triclinic C₁₂H₁₄N₄O₆Zn (P-1), at 0.5 GPa
functional: DSH
calculated bandgap: 6.1 eV

MgLiP (P4/nmm)
functional: r²SCAN
elastic modulus C33: 120.7 GPa
elastic modulus C44: 61.62 GPa
Hill-averaged Poisson ratio: 0.179
longitudinal sound velocity v_l (polycrystalline): 7.683 km s⁻¹
shear sound speed (polycrystalline): 4.803 km s⁻¹
Debye temperature from elastic wave velocities: 626.6 K

tetragonal FeCo₂Pd (P4/mmm), on the lattice of FeCo2Ni
functional: vdW-DF-cx
net magnetization: 1.5 μB/atom

Pb2SnSSe2 (Imm2)
functional: HSE06
calculated bandgap: 0.3 eV

Zn2HgP6F6 (C2/m)
functional: rVV10
lowest zone-center optical phonon frequency (negative if imaginary): -52.25 1/cm

YNbO4 (I41/amd)
functional: HSE06
calculated bandgap: 5.7 eV
observed: YNbO4 (C2/c): band gap 4.1 eV

trigonal Pb₅CdS₃Te₃ (P3m1)
functional: r²SCAN
formation energy per atom: -0.6 eV per atom

epsilon-Cu3Sn (Pmmn)
functional: PET-OMat-S (machine-learned potential)
average volume per atom: 14 A^3/atom
observed: volume 14.05 Å³/atom (diffraction)

hexagonal Zr₆NiSe₂ (P-62m)
functional: optPBE-vdW
formation energy per atom: -0.7 eV per atom

tetragonal WO₂ (tungsten dioxide) (I4₁/amd)
functional: RPA@r2SCAN
remark: doubtful: it includes the strain energy of another functional's geometry
energy relative to the rutile phase: 101.2 meV atom⁻¹

rhombohedral AuBr₃ (gold(III) bromide) (R-3m)
functional: PET-OMat-S (machine-learned potential)
average volume per atom: 32 A^3/atom
observed: AuBr3 (P21/c): volume 30.66 Å³/atom (diffraction)

monoclinic SnGe₅Se₁₂ (C2)
functional: PBEsol
average volume per atom: 29 A^3/atom

monoclinic CaTiCl₅ (C2/c)
functional: r²SCAN
mean distance between the Cl site and its first-shell neighbors: 2.420 Å

trigonal Y₂Pt₃PdGa₂ (P3m1)
functional: LDA
density of states N(E) averaged over approximately E_F ± 0.2 eV: 0.482 states/eV per atom

monoclinic Cr₃Mg₄Al₄ (Cm)
functional: PET-OMat-S (machine-learned potential)
remark: without LO-TO splitting
highest Γ-point phonon frequency: 322 1/cm

tetragonal Cr₅B₃ (I4/mcm)
functional: optB88-vdW
density of states N(E) averaged over approximately E_F ± 0.4 eV: 0.804 states/eV per atom

Fe2Co2Al (R-3m)
functional: r²SCAN
lowest zone-center optical phonon frequency (negative if imaginary): 213.9 1/cm

CaF2 (Fm-3m), +3% biaxial strain in the (110) plane
functional: MACE-MPA-0 (machine-learned potential)
E(ε) − E(0): 8.738 meV atom⁻¹
average of the two in-plane principal stresses (tension taken as positive): 3.221 GPa

Ag2HfSeO6 (Fm-3m), on the lattice of Ag2HfTeO6
functional: PBEsol
electron effective mass m*: 0.27 m₀

SnZnSe₂, sheet, +3.6% biaxial strain in its plane
functional: HSE06@PBE
calculated minimum direct energy gap: 1.770 eV

monoclinic ZrTiSe₂S₂ (P2/m), -0.75% biaxial strain in the (100) plane
functional: HSE06+D3
calculated minimum direct energy gap: 0.776 eV
E(ε) − E(0): 1.504 meV atom⁻¹
average of the two in-plane principal stresses (tension taken as positive): -1.224 GPa

CrPSiO (Pmc21)
functional: PET-OMat-S (machine-learned potential)
remark: not the ground state
lowest zone-center optical phonon frequency (negative if imaginary): -64.97 1/cm

cubic Ni₂In (Fd-3m)
functional: r²SCAN
formation energy per atom: 0.0 eV per atom

Rh3Pt5 (I-4m2)
functional: BEEF-vdW
formation energy per atom: 0.0 eV per atom